rutile SnO2 in P42/mnm was studied in RPBE, where its electronic permittivity equals 4.96. In experiments on SnO2 (P42/mnm), the electronic permittivity is 4.05 (average over crystal directions).
Within DFT-HSE06, clinopyroxene CaMgSi<sub>2</sub>O<sub>6</sub> is found to have an electronic permittivity of 2.77.
Within HSEsol, Ca2AlTaO6 in P21/c is found to have an electronic permittivity of 3.84.
the iron bromide FeBr<sub>2</sub> in P-3m1, No. 164 (structure optimized with r2SCAN+rVV10+U) was studied in DFT-HSE06 (remark: on the structure from r²SCAN+U+rVV10), where its electronic permittivity equals 3.93.
columbite-type MgNb<sub>2</sub>O<sub>6</sub> was studied in DFT-HSE06, where its electronic permittivity equals 4.26.
scheelite-type LiGdF<sub>4</sub> (r2SCAN-D4 optimized structure) was studied in DFT-HSE06 (remark: on the structure from r²SCAN+D4), where its electronic permittivity equals 2.23.
Within r2SCAN+rVV10 with independent particles and G0W0's gap, the indium bromide InBr in Cmcm, No. 63 (at the r2SCAN+rVV10 geometry) is found to have an electronic permittivity of 6.66. Experiment gives it an electronic permittivity of 6.5.
the silver molybdenum oxide Ag<sub>2</sub>Mo<sub>2</sub>O<sub>7</sub> in P-1, No. 2 was studied in DFT-HSE06 (remark: it relaxed far from the starting structure), where its electronic permittivity equals 4.21.
monteponite (CdO) was studied in r2SCAN0, where its electronic permittivity equals 4.71. When it is measured, the electronic permittivity is 5.4.
monoclinic Li<sub>2</sub>CO<sub>3</sub> was studied in HSEsol, where its electronic permittivity equals 2.31.
Li<sub>2</sub>B<sub>4</sub>O<sub>7</sub> in I4<sub>1</sub>cd, No. 110 was studied in PBE+D3, where its electronic permittivity equals 2.62.
Within RPBE, BaTe<sub>4</sub>O<sub>9</sub> in C2/c, No. 15 is found to have an electronic permittivity of 3.98.
cubic PbF<sub>2</sub> was studied in HSE06+D3, where its electronic permittivity equals 3.05. When it is measured, the electronic permittivity is 2.9 (fluorite, approximate value).
Within r2SCAN+rVV10 with independent particles and r2SCAN+rVV10's gap, rocksalt NaBr (at the r2SCAN+rVV10 geometry) is found to have an electronic permittivity of 2.96. Measurements on NaBr (Fm-3m) find an electronic permittivity of 2.62 (NaCl structure, square of refractive index).
Within r2SCAN with spin-orbit coupling, orthorhombic SnS in Pnma, No. 62 (at the r2SCAN+rVV10 geometry) (remark: by independent particles and with the shift to HSE06's gap) is found to have an electronic permittivity of 12.2. When SnS (Pnma) is measured, the electronic permittivity is 14 (single crystal, along c, 300 K, oscillator fit to polarised far-infrared reflectivity).
tetragonal ADA (NH<sub>6</sub>AsO<sub>4</sub>) was studied in HSE06+D3, where its electronic permittivity equals 2.39.